First-principles data

zincblende zinc sulphide / PBEsol / calculated band gap 2.08 eV; vs observed: band gap = 3.67 eV (cubic, 298 K)
double perovskite cesium sodium bismuth chloride / LDA / calculated band gap 3.56 eV; vs observed: optical gap = 3.42 eV (UV-vis absorption)
AlGaN2 (P3m1), +2% (11-20) biaxial strain, out-of-plane dimension fixed / PBEsol / calculated band gap 2.43 eV
CdCl2-type cadmium bromide (R-3m), +1.2% isotropic strain within the (0001) plane / PBEsol+D3(BJ) / calculated band gap 2.49 eV; vs observed: unstrained CdBr2 (R-3m): band gap = 4.5 eV
B3 aluminum arsenide, -0.75% isotropic strain within the (001) plane / LDA / calculated band gap 1.45 eV; vs observed: unstrained AlAs (zincblende, F-43m): band gap = 2.15 eV (298 K)
zincblende gallium arsenide, under 4 GPa pressure / HSE06@PBE / calculated band gap 1.72 eV; vs observed: GaAs (cubic, F-43m) at ambient pressure: band gap = 1.4 eV (298 K)
zinc-blende InP (F-43m), +0.75% biaxial strain in the (001) plane / GW (G0W0@LDA) / calculated band gap 1.16 eV; vs observed: unstrained InP (cubic (-43m), F-43m): band gap = 1.35 eV
ZnHgS2 (P3m1) / GLLB-SC / calculated band gap 1.36 eV
wurtzite AlN (P63mc), +1.5% uniaxial strain along [11-20], other dimensions held / HSE06@PBE / calculated band gap 5.34 eV; vs observed: unstrained AlN (wurtzite, P63mc): band gap = 6.0 eV (300 K)
B2NAs (P-4m2), under 9 GPa pressure / B3LYP / calculated band gap 1.51 eV
YNbO4 (C2/c), on the lattice of LaNbO4 / LDA / calculated band gap 3.49 eV; vs observed: unstrained YNbO4 (monoclinic fergusonite, C2/c): band gap = 4.56 eV (powder, 300 K, diffuse reflectance)
cubic rubidium selenide / GW (G0W0@PBEsol) / calculated band gap 3.36 eV
halite (sodium chloride) / GW (G0W0@PBE) / calculated band gap 8.13 eV; vs observed: band gap = 8.5 eV (rock-salt, approximate)
SnZnPt6 (Fm-3m) / optB88-vdW / calculated band gap 0.00 eV
PbCaSe2 (P4/mmm) / PBE / calculated band gap 0.69 eV
rocksalt strontium telluride / HSE03 / calculated band gap 2.20 eV; vs observed: smallest direct gap = 3.6 eV (optical spectroscopy)